- BiTaMg in P4/nmm, at the lattice parameters of MgHfBi: LAK DOS within ~0.2 eV of EF 0.546 states/eV per atom
- Ba2Au3Ge in Imm2: r²SCAN E_form -0.76 eV/atom
- In4AuNi in P4/mmm: PET-OMat-S (machine-learned potential) lowest zone-centre optic mode frequency (negative when imaginary) 68.73 1/cm
- AgNCO in Cm: SevenNet-l3i5 (machine-learned potential) (remark: doubtful: it includes the strain energy of another functional's geometry) E_form 0.35 eV/atom
- Pt4WMo in C2/m, (100)-plane biaxial strain: +1.6%: PET-MAD-S 1.6 (machine-learned potential) elastic strain energy 11.45 meV per atom, direction-averaged in-plane stress σip (positive for tension) 7.257 GPa
- TiPd3 in Pmmn: GGA-PBEsol DOS within ~0.2 eV of EF 0.472 states/eV per atom
- AuAg3La2 in Pmm2: vdW-DF-cx calculated bandgap 0.00 eV
- α-cristobalite germania: r²SCAN volume per atom 14.7 Å³/atom [measured: GeO2 (P42/mnm): volume 9.22 Å³/atom (diffraction)]